First-principles data

Crystal & Space group & Case & Theory & Remark & Result & observed \\
\hline
Sc₂GaAlN₄ & C2/m, #12 & - & PET-OMat-S (machine-learned potential) & - & K_0 203 GPa & - \\
Ce₂TeI₂ & - & atomically thin sheet & revPBE & - & average DOS within approximately ±0.2 eV of the Fermi level 2.457 states/eV per atom; spin polarization near the Fermi level 80.83 %; largest local spin magnetic moment μ_spin 1.005 μB & - \\
anatase TiO2 & I41/amd & - & DFT (PBEsol) & - & static relative permittivity 48.6 & static permittivity = 31 (anatase) \\
Ta₂NbAl₉ & Fmmm, #69 & - & r2SCAN meta-GGA & doubtful: it includes the strain energy of another functional's geometry & formation energy from the elements -0.41 eV atom⁻¹ & - \\
Ta₃Nb₃C₂N₄ & Cm, #8 & - & PET-MAD-S 1.6 (machine-learned potential) & - & volume per atom 10.8 Å³ per atom & - \\
Pd₂Cu & Cmcm, #63 & under 8 GPa & PW91 & - & calculated band-gap energy 0.00 eV & - \\
Mn₂SeTe & P6̄m2, #187 & (0001)-plane biaxial strain: +2.4% & TPSS & - & magnetic moment per atom 0.00 μB/atom & - \\
gamma-silicon nitride & Fd3̄m, #227 & - & vdW-DF-C09 & - & formation energy from the elements -1.39 eV atom⁻¹ & formation enthalpy = -776 kJ/mol, or -1.149 eV/atom (powder, oxide melt drop solution calorimetry) \\
Janus SnSSe & P3m1, #156 & - & LAK & - & calculated band-gap energy 1.39 eV & SnSSe (alloy, P-3m1): band gap = 1.59 eV (nanostructure, diffuse reflectance) \\
beta-quartz silicon dioxide & - & - & DFT (PBEsol) & doubtful & directional harmonic mean hole mass ⟨1/m_h*⟩⁻¹ 2.673 mₑ & - \\
NbReS₄ & - & atomically thin sheet, biaxial in-plane strain ε = +4.8% & r2SCAN meta-GGA & - & directional harmonic mean hole mass ⟨1/m_h*⟩⁻¹ 1.112 mₑ & - \\
Ga₃AlN₃P & P3m1, #156 & (0001)-plane biaxial strain: +0.75% & PET-MAD-S 1.6 (machine-learned potential) & - & strain energy per atom 1.245 meV atom⁻¹; average in-plane stress (tensile positive) 2.000 GPa & - \\
TaSn₂S₆ & P3̄m1, #164 & - & rVV10 & - & cell parameter a 3.630 Å; c-axis lattice parameter 17.64 Å; density ρ 5.038 g cm⁻³; mean nearest-neighbour (NN) spacing 2.576 Å & - \\
MoReSe₄ & P6̄m2, #187 & under 2 GPa & revPBE & - & calculated band-gap energy 0.00 eV & - \\
KTiHf₂O₆ & Fm3̄m, #225 & - & r2SCAN meta-GGA & - & magnetic moment per atom 0.10 μB/atom & - \\
RuMoN & P4/nmm, #129 & - & DFT (PBEsol) & - & density ρ 10.03 g cm⁻³; mean nearest-neighbour (NN) spacing 2.002 Å; cell parameter a 2.977 Å; c-axis lattice parameter 7.889 Å; mean distance between the ruthenium site and the 5 closest atoms 2.136 Å & - \\